DFT results

Crystal  Symmetry  Case  Functional  Remark  Result  observed
baghdadite (ZrCa3Si2O9)  -  -  PBE+D3  -  lattice constant a 7.377 Å; lattice constant b 10.202 Å; lattice constant c 10.423 Å; cell angle β 91.09 degrees  -
C15 Ru2La  Fd-3m, #227  -  HSE06+D3  -  magnetic moment 0.0 μB per atom  -
ScCl3  R-3  -  PBE0  -  lattice constant a 6.453 Å; lattice constant c 20.287 Å  a = 6.39, c = 17.82 Å (DO5)
EuB6  Pm-3m  -  r2SCANh  -  calculated band gap 0.0 eV  -
hexagonal P4O10  R3c  -  DFT-PBEsol  it relaxed far from the starting structure  formation energy -2.0 eV per atom  formation enthalpy = -2984 kJ/mol (hexagonal, 298 K)
tetragonal RbH2PO4  I-42d, #122  -  rVV10  -  volume 13 Å³ per atom  RbH2PO4 (Fdd2): volume = 13.04 Å³/atom (diffraction)
cubic MoNa2O4  Fd-3m, #227  -  SCAN  -  calculated band gap 4.9 eV  optical gap = 4.57 eV (absorption edge from [F(R)hv]^2 plot, UV-Vis diffuse reflectance)
ferroelectric TaLiO3  R3c, #161  using the r²SCAN-relaxed structure  G0W0@r2SCAN  -  calculated least direct gap 5.92 eV  smallest direct gap = 4.9 eV (298 K)
tetragonal CsO2  -  -  MACE-MPA-0 (a learned potential that was trained on PBE), at its own relaxed structure and not DFT's  -  formation energy -0.8 eV per atom  formation enthalpy = -68.3 kcal/mol (298 K)
CsSnI3  Pnma  -  DFT-r2SCAN  it relaxed far from the starting structure  volume 47 Å³ per atom  volume = 43.59 Å³/atom (300 K, diffraction)
cubic NaBrO3  P2_13, #198  -  rev-vdW-DF2  -  lattice constant a 6.694 Å  a = 6.72 Å (G0_1 (NaClO3 type), diffraction)
monoclinic LaCsP4O12  P2_1, #4  -  DFT-PBE  -  volume 17 Å³ per atom  volume = 16.23 Å³/atom (293 K, diffraction)
sylvite (KCl)  -  -  r2SCAN0  -  Debye temperature 242 K  Debye temperature = 230 K (sylvite)
c-ZrO2  -  -  DFT-HSE06  -  formation energy -3.5 eV per atom  ZrO2 (monoclinic, P21/c): formation enthalpy = -1101 kJ/mol
orthorhombic AlSmO3  Pnma, #62  -  DFT-r2SCAN  of the electrons alone, at long wavelengths  refractive index 2.02; birefringence 0.0401  -
NaCl-type LiH  -  -  MS2  -  elastic constant C33 91.1 GPa; elastic constant C44 53.1 GPa; elastic constant C66 53.1 GPa  C44 = 45.01 GPa (single crystal, 298 K, natural Li isotopes, adiabatic)